{"formula": "Ga2AlN2As", "sg": "Imm2", "case": "(100) surface, 6.8 Å film", "xc": "PBEsol", "surface formation energy [J/m2]": 1.0}
{"formula": "Al8Ge", "sg": "I4/mmm", "case": "Ga substituting for Al (next to 11 Al and 1 Ge), 1 in 24", "xc": "SCAN", "density of states within about 0.4 eV of the Fermi energy [states/eV per atom]": 0.415}
{"formula": "Co4PdPt4Ni4", "sg": "#87", "xc": "optPBE-vdW", "density of states within about 0.4 eV of the Fermi energy [states/eV per atom]": 1.198, "spin polarisation near the Fermi level [%]": -55.37, "max. atomic spin moment ms [Bohr magnetons]": 1.790}
{"formula": "VSnS2Se2", "sg": "#6", "case": "isolated sheet, 1-layer", "xc": "r2SCAN+D3(BJ)", "E_form [eV atom⁻¹]": -0.6}
{"formula": "Ba3In2Sb4", "sg": "C2/m", "xc": "r2SCAN", "volume per atom [Å3/atom]": 37}
{"formula": "AuCu2Sn4", "sg": "#166", "case": "(0001) facet, 8.9 Å thick", "xc": "r2SCAN", "surface formation energy [J/m2]": 0.7}
{"formula": "IrSb2", "sg": "#14", "case": "(010) facet, 9.8 Å thick", "xc": "LDA", "calculated energy band gap [eV]": 0.0, "lab value": "bulk IrSb2 (P21/c): band gap 0.98 eV (polycrystal, from high-temperature transport measurements)"}
{"formula": "ZrPtSi", "sg": "#186", "case": "(10-10) facet, 14.6 Å thick", "xc": "PBEsol", "surface formation energy [J/m2]": 2.3}
{"formula": "NiCuAl3", "sg": "#156", "case": "neutral copper on the nickel site, supercell size: 30 atoms", "xc": "r2SCAN", "mean radial displacement of the defect's first coordination shell (positive outward) [Å]": 0.026, "maximum atomic displacement in the host lattice [Å]": 0.068}
{"formula": "CoAsS (cobalt arsenide sulfide)", "sg": "#31", "case": "neutral sulfur self-interstitial, supercell size: 24 atoms", "xc": "r2SCAN", "density of states within about 0.4 eV of the Fermi energy [states/eV per atom]": 0.324, "spin polarisation near the Fermi level [%]": 8.95, "cell spin magnetic moment [Bohr magnetons]": 1.593, "max. atomic spin moment ms [Bohr magnetons]": 0.864}
{"formula": "Pd2CuSn4", "sg": "#166", "case": "(10-11) facet, 11.0 Å thick", "xc": "HSE06", "calculated energy band gap [eV]": 0.0}
{"formula": "Mg2Ga", "sg": "#194", "case": "(10-11) facet, 10.6 Å thick", "xc": "PBEsol+D3(BJ)", "remark": "doubtful: it includes the strain energy of another functional's geometry", "surface formation energy [J/m2]": 1.0}